## Zr3PtRh2Zn3 intermetallic (No. 189)
DFT-LDA results
formation energy: -0.71 eV per atom

## Lu2ZrN3 (lutetium zirconium nitride) (No. 164)
GGA-PBEsol results
formation energy: -1.96 eV per atom

## CaZn2Cu4 intermetallic (No. 139)
DFT-LDA results
density of states within about 0.2 eV of the Fermi level: 0.344 states/eV per atom

## In3GaAl2Sb6 (Pmm2)
HISS results
calculated smallest direct gap: 1.298 eV
hole mass (harmonic mean over directions): 0.139 m_e

## Rb2PdF6 (rubidium palladium fluoride) (No. 164), under 5 GPa pressure
DFT-LDA results
volume: 13.2 Å³ per atom
lab value: Rb2PdF6 (Fm-3m) at ambient pressure: volume 17.48 Å³/atom (diffraction)

## NaCdP (sodium cadmium phosphide) (No. 216)
DFT-LDA results
volume: 20.3 Å³ per atom

## Hf2TiNbN4 (P2/m)
GGA-PBEsol results
lowest optical phonon at the zone centre (negative if imaginary): 90.64 cm⁻¹

## Mg2AuN (magnesium gold nitride) (No. 160)
GGA-PBEsol results
elastic Debye temperature: 313.0 K

## RuSn intermetallic (No. 221)
GGA-PBEsol results
Poisson's ratio (Hill average): 0.340
longitudinal speed of sound in a polycrystal: 5.052 km/s
transverse speed of sound in a polycrystal: 2.486 km/s
elastic Debye temperature: 327.6 K

## LaScP2 (lanthanum scandium phosphide) (No. 123)
r2SCAN meta-GGA results
volume: 23.8 Å³ per atom

## HgMgSi2As4 (No. 82)
GLLB-SC results
calculated band gap: 1.46 eV

## ZnSnSbBi (R3m)
r2SCAN meta-GGA results
volume: 33.1 Å³ per atom

## PtNi4 intermetallic (No. 87)
r2SCAN meta-GGA results
lowest optical phonon at the zone centre (negative if imaginary): 150.4 cm⁻¹

## carbon diselenide (No. 205)
HSE06+D3 results
calculated smallest direct gap: 3.617 eV

## Au2BaSiTe4 (No. 23)
HSE06 hybrid DFT results
formation energy: -0.63 eV per atom

## Sc3Hf2ZrP6 (C2/m)
DFT-LDA results
density of states within about 0.4 eV of the Fermi level: 0.361 states/eV per atom